[DFT (PBEsol)] CoBe3O [P-4m2]: bulk modulus = 180 GPa
[r2SCAN+rVV10] HgMoSe2 [R3m]: bulk modulus = 43 GPa
[r2SCAN+rVV10] La4Tc3O10(OH)4 [C2]: bulk modulus = 122 GPa
[DFT (PBEsol)] Co13Ni10B6 [Fm-3m]: bulk modulus = 251 GPa
[r2SCAN meta-GGA] CaMn4Al6Si2 [Immm]: bulk modulus = 86 GPa
[r2SCAN+U] CuMn(CO3)2 [P2/c]: bulk modulus = 109 GPa
[r2SCAN meta-GGA] MgCr2C [P63/mmc]: bulk modulus = 95 GPa
[r2SCAN+rVV10] Li26AgBi9 [P31m]: bulk modulus = 31 GPa
[r2SCAN+U] Li2MnRh2O5 [P3m1]: bulk modulus = 129 GPa
[DFT (PBEsol)] TiPd2Zn [Fm-3m]: bulk modulus = 174 GPa
[r2SCAN meta-GGA] Li16FeTi6NbSi8O39(O2) [Pm]: bulk modulus = 108 GPa
[r2SCAN+U] delafossite CuFeO2 [R-3m]: bulk modulus = 159 GPa [experiment: bulk modulus 148 GPa (powder, high-pressure X-ray diffraction)]
[DFT (PBEsol)] VMo2MnB8 [R3m]: bulk modulus = 301 GPa
[r2SCAN meta-GGA] Mn2Ni2SiAs [P-6]: bulk modulus = 138 GPa
[r2SCAN meta-GGA] LuTaRu4Sn2 [I4_1/amd]: bulk modulus = 210 GPa
[r2SCAN+rVV10] Ga4SnSb2Te [I-42m]: bulk modulus = 51 GPa